Calculated properties

With DFT-r2SCAN, we obtain for Ca<sub>4</sub>N<sub>2</sub>BrF (Pm) a theoretical band gap of 2.14 eV.

With DFT-r2SCAN, we obtain for FeBa<sub>2</sub>O<sub>4</sub> (P2<sub>1</sub>/c) a theoretical band gap of 1.23 eV.

With DFT-HSE06, we obtain for In<sub>2</sub>Y<sub>4</sub>O<sub>9</sub> (P2<sub>1</sub>/c) a theoretical band gap of 3.75 eV.

Calculations on IrSbS (Pca2<sub>1</sub>) with DFT-HSE06 yield a theoretical band gap of 1.76 eV.

With GW (G0W0@r2SCAN), we obtain for PbK<sub>2</sub>Cl<sub>4</sub> (Pbam) a theoretical band gap of 5.81 eV.

Calculations on WMg<sub>3</sub>N<sub>4</sub> (Pmn2<sub>1</sub>) with an optimally tuned hybrid with spin-orbit coupling yield a theoretical band gap of 5.29 eV.

Calculations on 3R-ScAgO<sub>2</sub> with DFT-HSE06 yield a theoretical band gap of 3.51 eV. In the lab, it shows an optical gap of 3.8 eV (powder, diffuse reflectance).

Calculations on Mg<sub>3</sub>Te<sub>2</sub>S (P3m1) with DFT-HSE06 yield a theoretical band gap of 2.56 eV.

With DFT-HSE06, we obtain for VHfF<sub>6</sub> (Fm-3m) a theoretical band gap of 3.80 eV.

Calculations on rhombohedral LiNO3 (R-3c) with DFT-HSE06 yield a theoretical band gap of 5.20 eV.

Calculations on NaOCN (R3m) with DFT-HSE06 yield a theoretical band gap of 5.96 eV.

With r2SCAN+rVV10, we obtain for ScCoCl (P-3m1) a theoretical band gap of 0.00 eV.

With DFT-HSE06, we obtain for SrNaAs (P-62m) a theoretical band gap of 1.61 eV.

Calculations on pyrochlore Sn<sub>2</sub>Nd<sub>2</sub>O<sub>7</sub> with DFT-r2SCAN (remark: 4f levels left out) yield a theoretical band gap of 3.55 eV. Measurements on it find a band gap of 3.5 eV (pyrochlore).

Calculations on Na2MnO3 (C2/m) with DFT-HSE06 yield a theoretical band gap of 3.90 eV.

With DFT-r2SCAN, we obtain for Th5AsP4 (Immm) a theoretical band gap of 0.00 eV.